With DFT (PBEsol), we obtain for intermetallic Ba2ZnAl7 in P-4m2 a bulk modulus B0 of 56 GPa.
With DFT (PBEsol), we obtain for LiCa2AgI6 (lithium calcium silver iodide) in R3 a bulk modulus B0 of 23 GPa.
Calculations on In4AlSb5 (indium aluminum antimonide) in I-4m2 with DFT (r2SCAN) yield a bulk modulus B0 of 46 GPa.
Calculations on MnZnSn in P4/nmm with HISS (remark: not the ground state) yield a bulk modulus B0 of 58 GPa.
With SevenNet-0 (machine-learned potential), we obtain for Ga2Al3As5 (gallium aluminum arsenide) in Cm a bulk modulus B0 of 64 GPa.
With MACE-MPA-0 (machine-learned potential), we obtain for Sn3Pb5O12 (tin lead oxide) in P1 a bulk modulus B0 of 67 GPa.
Calculations on Sc3Bi2Se (scandium bismuth selenide) in Immm with HSEsol yield a bulk modulus B0 of 76 GPa.
With PET-OMat-S (machine-learned potential), we obtain for SnGe2SiO8 in C2/m a bulk modulus B0 of 200 GPa.
Calculations on CuSbS in Pmn21 with DFT (r2SCAN) yield a bulk modulus B0 of 78 GPa.
With DFT (PBEsol), we obtain for WAg2Cu in P4/mmm a bulk modulus B0 of 178 GPa.
With DFT (PBEsol), we obtain for InPO4 in F-43m a bulk modulus B0 of 96 GPa. In experiments on InPO4 (Cmcm), the bulk modulus is 97 GPa (powder, synchrotron XRD in a diamond anvil cell).
Calculations on Sc3TaO in Pm-3m with DFT (PBEsol) yield a bulk modulus B0 of 117 GPa.
Calculations on In5Al3P8 (indium aluminum phosphide) in Cm with MACE-MPA-0 (machine-learned potential) yield a bulk modulus B0 of 80 GPa.
Calculations on intermetallic HfZrPb4 in P-1 with PET-OMAD-S (machine-learned potential) yield a bulk modulus B0 of 73 GPa.
Calculations on RbScTe2 (rubidium scandium telluride) in P63/mmc with PET-MAD-S 1.6 (machine-learned potential) yield a bulk modulus B0 of 32 GPa.
Calculations on MgCdSi2P4 in I-4 with HISS yield a bulk modulus B0 of 88 GPa.
With DFT (PBEsol), we obtain for Ti3ZnN (titanium zinc nitride) in P63/mmc a bulk modulus B0 of 147 GPa.
With MACE-MPA-0 (machine-learned potential), we obtain for K2RbNbO4 in I-4 a bulk modulus B0 of 30 GPa.
With PET-OMat-S (machine-learned potential), we obtain for intermetallic ScNb2Zn in P4/mmm (remark: doubtful: the cell is unstable against strain in DFT) a bulk modulus B0 of 116 GPa.
Calculations on BaAl2Te4 (barium aluminum telluride) in Cccm with DFT (PBEsol) yield a bulk modulus B0 of 24 GPa.
With DFT (r2SCAN), we obtain for In4PAs3 in I-42m a bulk modulus B0 of 60 GPa.
Calculations on CaF2 in Fm-3m with DFT (r2SCAN) yield a bulk modulus B0 of 91 GPa. In experiments on CaF2 (Fm-3m), the bulk modulus is 84.1 GPa (single crystal, 298 K, from single-crystal elastic constants).
Calculations on GaNbO4 (gallium niobium oxide) in F-43m with BEEF-vdW yield a bulk modulus B0 of 85 GPa.
Calculations on Hg5MnSe2Te4 in P3m1 with MACE-MPA-0 (machine-learned potential) (remark: not the ground state) yield a bulk modulus B0 of 40 GPa.